Computed values

## LaCuOSe (P4/nmm), -1% uniaxial strain along [100]
DFT (PBEsol) results
lattice constant c: 8.690 Å
density: 7.109 g/cm³
mean distance to the nearest neighbour: 2.411 Å
shortest distance from Cu to its first shell of neighbours: 2.476 Å
longest distance from Cu to its first shell of neighbours: 2.487 Å
mean transverse strain: 0.321 %
experiment: unstrained LaCuOSe (P4/nmm): a = 4.067, c = 8.801 Å

## CuAlTe2 (Amm2)
PBE+D3(BJ) results
remark: doubtful
lattice constant c: 13.65 Å